{"compound": "Co8Si3Ge", "space_group": "Pm", "system": "treated as non-magnetic", "method": "PBEsol", "volume [Å³ per atom]": 10}
{"compound": "Mg5S3SeTe", "space_group": "R3m", "method": "PBE", "volume [Å³ per atom]": 26}
{"compound": "Pd3Pt2Ge2Si3", "space_group": "P3m1", "system": "under 2.5 GPa pressure", "method": "PBEsol", "volume [Å³ per atom]": 16}
{"compound": "SnCd3Se2Te2", "space_group": "Pm", "method": "rVV10", "volume [Å³ per atom]": 28}
{"compound": "Lu4P2O3", "space_group": "P-6m2", "method": "SevenNet-0+D3(BJ) (machine-learned potential)", "volume [Å³ per atom]": 17}
{"compound": "AlCu2Ti3", "space_group": "Pmmn", "system": "+0.8% strain applied along the [010] axis", "method": "EAM (force field)", "remark": "doubtful: it relaxed to a cell whose proportions differ from the given one's by over 8%", "volume [Å³ per atom]": 16}
{"compound": "NiCo5Fe4", "space_group": "P4/mmm", "system": "-1.5% strain applied along the [100] axis", "method": "PBEsol", "volume [Å³ per atom]": 11}
{"compound": "LaBaC12", "space_group": "P4/mmm", "method": "rev-vdW-DF2", "volume [Å³ per atom]": 15}
{"compound": "Al2PN", "space_group": "P-4m2", "system": "at 2 GPa", "method": "PET-MAD-S 1.6 (machine-learned potential)", "volume [Å³ per atom]": 15}
{"compound": "AlGa3As4", "space_group": "Cm", "method": "MACE-MPA-0 (machine-learned potential)", "volume [Å³ per atom]": 24}
{"compound": "SrZn2Ag", "space_group": "P4/mmm", "method": "PET-OMat-S (machine-learned potential)", "volume [Å³ per atom]": 23}
{"compound": "TiZrO4", "space_group": "Cmmm", "system": "ε_biax = -1% in the (001) plane", "method": "PBEsol", "volume [Å³ per atom]": 11}
{"compound": "cubic MoSrO3", "space_group": "Pm-3m", "method": "PBE", "volume [Å³ per atom]": 13}
{"compound": "open-framework Si (Si24)", "space_group": "Cmcm", "experiment": "Si (Fd-3m): volume 20.02 Å³/atom (298 K, diffraction)", "method": "PBE", "volume [Å³ per atom]": 22}
{"compound": "MoWS2Te2", "space_group": "P-6m2", "method": "rev-vdW-DF2", "volume [Å³ per atom]": 21}
{"compound": "Zn2STe", "space_group": "P3m1", "system": "ε_biax = -1.5% in the (11-20) plane", "method": "PBE+D3(BJ)", "volume [Å³ per atom]": 23}
{"compound": "VOF3", "space_group": "P2_1/c", "system": "ε_biax = +1.5% in the (010) plane", "experiment": "unstrained VOF3 (P21/c): volume 13.02 Å³/atom (183 K, diffraction)", "method": "PBE+D3(BJ)", "volume [Å³ per atom]": 14}
{"compound": "Al2SrB2S7", "space_group": "R32", "method": "MACE-MPA-0 (machine-learned potential)", "volume [Å³ per atom]": 27}
{"compound": "Al4GaYN6", "space_group": "Cm", "system": "ε_biax = +3% in the (100) plane", "method": "PBEsol", "volume [Å³ per atom]": 12}
{"compound": "CsPbBrCl2", "space_group": "P4/mmm", "system": "-1% biaxial strain in the (100) plane", "method": "r2SCAN", "volume [Å³ per atom]": 38}
{"compound": "antiperovskite ZnCNi3", "system": "ε_biax = +1% in the (001) plane", "method": "PBE", "volume [Å³ per atom]": 11}
{"compound": "Ge2Sb2Se2Te3", "space_group": "Cm", "method": "PBEsol", "volume [Å³ per atom]": 28}
{"compound": "Ti8CN3", "space_group": "P2/m", "system": "under 3 GPa pressure", "method": "PET-OMat-S (machine-learned potential)", "volume [Å³ per atom]": 12}
{"compound": "InGaPBi", "space_group": "Cm", "method": "PBE", "volume [Å³ per atom]": 30}
{"compound": "Mn", "space_group": "Fmmm", "experiment": "Mn (I-43m): volume 12.20 Å³/atom (diffraction)", "method": "MACE-MPA-0 (machine-learned potential)", "remark": "doubtful", "volume [Å³ per atom]": 11}
{"compound": "Ga3AlIn4N7P", "space_group": "Pm", "method": "PBE", "volume [Å³ per atom]": 15}
{"compound": "Ga4P3As", "space_group": "Amm2", "method": "PBE", "volume [Å³ per atom]": 22}
{"compound": "Na2SbNbO6", "space_group": "R-3", "method": "vdW-DF-C09", "volume [Å³ per atom]": 12}
{"compound": "TiZn2GeO6", "space_group": "R3", "method": "MACE-MPA-0+D3(BJ) (machine-learned potential)", "volume [Å³ per atom]": 10}
{"compound": "SiGe", "space_group": "P-6m2", "method": "MACE-MPA-0 (machine-learned potential)", "volume [Å³ per atom]": 22}
{"compound": "Ti2ZrPb3O9", "space_group": "Cmmm", "system": "under 4.5 GPa pressure", "method": "r2SCAN", "volume [Å³ per atom]": 13}
{"compound": "AuScGe", "space_group": "P6_3mc", "system": "ε_biax = +2% in the (11-20) plane", "experiment": "unstrained AuScGe (P63mc): volume 18.34 Å³/atom (diffraction)", "method": "PBEsol", "volume [Å³ per atom]": 19}